Calculated properties

* AlB2As3 (No. 63): HSE06@PBE calculated energy gap 0.75 eV
* TiNbRu2 (No. 123), -2.25% uniaxial strain along [110]: GGA-PBE (remark: without LO-TO splitting) ω_max(Γ) 290 1/cm
* MnFeNi6 (P4/mmm), +3.6% biaxial strain in the (110) plane, other dimensions held: MACE-MPA-0 (machine-learned potential) total energy per atom referenced to zero strain 38.25 meV/atom, mean in-plane stress (negative in compression) 13.75 GPa
* Ba2LaNbO6 (No. 12), -0.8% biaxial strain in the (010) plane: GGA-PBEsol volume per atom 15.7 Å3/atom [experimental value: unstrained Ba2LaNbO6 (C2/m): volume = 15.61 Å³/atom (300 K, diffraction)]
* BaP2Cr2O8 (P1): PBE+U volume per atom 15.3 Å3/atom
* ZrAl2 (No. 227): PET-MAD-S 1.6 (machine-learned potential) lowest zone-center optical phonon frequency (negative if imaginary) 174.8 1/cm
* ordered In0.5Ga0.5Sb (No. 166): PW91+SOC density of states N(E) averaged over approximately E_F ± 0.2 eV 0.561 states/eV per atom, average Fermi velocity 8.486 10⁵ m/s
* M'-YTaO4 (No. 13), -1% uniaxial strain along [010]: PET-OMat-S (machine-learned potential) volume per atom 12.5 Å3/atom [experimental value: unstrained YTaO4 (P2/c): volume = 12.25 Å³/atom (diffraction)]
* TiBiFe2O6 (No. 146): GGA-PBE density of states N(E) averaged over approximately E_F ± 0.2 eV 0.711 states/eV per atom, spin polarization near the Fermi level 20.96 %, maximum spin magnetic moment on a single atom 3.781 Bohr magnetons
* HfZr2Se6 (No. 164): GGA-PBE E_f -1.00 eV per atom
* ordered AlP0.4As0.4Sb0.2 (No. 119): GGA-PBEsol (remark: without LO-TO splitting) ω_max(Γ) 427 1/cm
* YPbAsI2 (No. 187): rVV10 calculated energy gap 0.64 eV
* Cd2HgZn3Se6 (No. 156): MACE-MPA-0+D3(BJ) (machine-learned potential) E_f -0.54 eV per atom
* YRu2P2 (No. 139): GGA-PBEsol density of states N(E) averaged over approximately E_F ± 0.2 eV 0.367 states/eV per atom
* WSSe (No. 156), +1.6% biaxial strain in the (0001) plane: PBE+D3(BJ) a-axis length 3.264 angstrom, lattice parameter c 24.76 angstrom, volumetric mass density 8.570 g/cm^3, average nearest-neighbor distance 2.472 angstrom, shortest S–neighbor distance in the first coordination shell 2.423 angstrom, longest S–neighbour distance in the first coordination sphere 2.433 angstrom
* TiHf2O6 (No. 21): GGA-PBEsol volume per atom 22.7 Å3/atom